Calculated properties

Experiment gives unstrained RuSe2 (Pa-3) a band gap of 0.76 eV (single crystal, optical absorption). At the LDA level, ruthenium diselenide (space group Pnnm) (uniaxially strained by -0.8% along [010]) shows a theoretical band gap E_g of 0.64 eV.
At the PBEsol level, NbMoN2 (space group P-6m2) shows a near-Fermi-level density of states (DOS, window half-width ≈ 0.2 eV) of 0.380 states/eV per atom.
At the PET-OMat-S (machine-learned potential) level, Ba2HfO4 (space group I4/mmm) (remark: without LO-TO splitting) shows a highest phonon wavenumber at q = 0 (without LO–TO splitting) of 520 1/cm.
According to r2SCAN+rVV10, HfMoSe4 (space group P-3m1) (+1.5% biaxial strain in the (0001) plane) has a near-Fermi-level density of states (DOS, window half-width ≈ 0.4 eV) of 0.145 states/eV per atom.